DFT results

| formula | space group | system | experiment | functional | remark | result |
|---|---|---|---|---|---|---|
| orthorhombic Sr₂Au₄ZnGaIn₂ | C222 | - | - | PBEsol | - | density of states within about 0.2 eV of the Fermi level 0.465 states/eV per atom; shear modulus (Hill average) 13.21 GPa; Young's modulus (Hill average) 37.36 GPa; Poisson's ratio (Hill average) 0.414; longitudinal speed of sound in a polycrystal 3.039 km/s; transverse speed of sound in a polycrystal 1.165 km/s |
| InGaY4P6 | Cm | - | - | MS0 | - | theoretical smallest direct gap 0.195 eV |
| rhombohedral PdNi₂Ge₄ | R-3m | +3% biaxial strain in the (0001) plane | - | r2SCAN | without LO-TO splitting | highest zone-center phonon 266 cm⁻¹ |
| rhombohedral Ca₂Pt₃Sn | R-3m | - | - | SevenNet-l3i5 (machine-learned potential) | - | elastic constant C44 28.31 GPa; Poisson's ratio (Hill average) 0.358; longitudinal speed of sound in a polycrystal 3.911 km/s; transverse speed of sound in a polycrystal 1.841 km/s; elastic Debye temperature 225.6 K |
| rhombohedral RaSrBr₄ | R-3m | +3% biaxial strain in the (0001) plane | - | HSE06+BSE | - | refractive index at 589 nm with excitons 1.952 |
| Sb2SSeTe | P21/m | +1% biaxial strain in the (010) plane | - | r2SCAN+D3(BJ) | - | lattice constant a 7.174 Å; lattice constant b 4.060 Å; lattice constant c 10.44 Å; density 5.446 g/cm³; mean distance to the nearest neighbour 2.701 Å; shortest distance from Sb to its first shell of neighbours 2.518 Å |
| cubic LuCu₄In | F-43m | - | - | HISS | - | theoretical band gap 0.00 eV |
| tetragonal CoPtSi₄ | P4/mmm | at 12 GPa | - | WC | - | theoretical band gap 0.00 eV |
| B2Al5As4Sb3 | R3m | - | - | PBEsol | - | lowest optical phonon at the zone centre (negative if imaginary) 34.65 cm⁻¹ |
| BeO | P42/mnm | +1.5% biaxial strain in the (110) plane | unstrained BeO (P42/mnm): volume = 6.97 Å³/atom (diffraction) | MACE-MPA-0 (machine-learned potential) | - | volume 7.4 Å³ per atom |
| tetragonal LaFeSi₃ | I4mm | - | - | HSE12s | - | bulk modulus 125 GPa |
| Fe5Ru | Cmmm | - | - | PBEsol | without LO-TO splitting | highest zone-center phonon 318 cm⁻¹ |
| monoclinic HfZrNiS₄ | Cm | +1% biaxial strain in the (001) plane | - | r2SCAN | without LO-TO splitting | highest zone-center phonon 373 cm⁻¹ |
| Mg2Cd4TeSSe4 | C2/m | - | - | HISS | - | theoretical smallest direct gap 0.755 eV |
| chalcopyrite CdSiAs2 | I-42d | -1% biaxial strain in the (100) plane | - | r2SCAN | without LO-TO splitting | highest zone-center phonon 391 cm⁻¹ |
| tetragonal cesium hydrosulfide (CsHS) | I4/m | - | - | r2SCAN | - | static dielectric constant 8.0 |
| tetragonal HfZr₂SiO₈ | I-42m | - | - | OFR2 | - | theoretical smallest direct gap 4.521 eV |
| tetragonal AgAcPH | P4/nmm | +3.6% shear strain between [100] and [001] | - | r2SCAN | - | theoretical band gap 0.31 eV |
| trigonal NbSn₃S₇Se | P3m1 | - | - | LDA | - | density of states within about 0.4 eV of the Fermi level 0.218 states/eV per atom |
| trigonal ordered Hf₀.₂₅Ti₀.₅Zr₀.₂₅N | P3m1 | - | - | r2SCAN | - | formation energy -1.80 eV per atom |
| Al4AsSb3 | I-42m | - | - | PET-OMat-S (machine-learned potential) | - | elastic Debye temperature 299.5 K |
| CdZn3O4 | R3m | -1.6% biaxial strain in the (11-20) plane | - | r2SCAN | - | energy relative to the unstrained cell 3.823 meV/atom; mean in-plane stress, positive in tension -2.909 GPa |
| HfTi2Sn | Pmmm | - | - | rev-vdW-DF2 | - | formation energy -0.19 eV per atom |
| 4H-tin disulfide | - | +5.4% shear strain between [0001] and [1-100] | unstrained SnS2 (4-layer polytype, P63mc): band gap = 2.22 eV (optical absorption) | evGW0@r2SCAN | - | theoretical band gap 2.60 eV |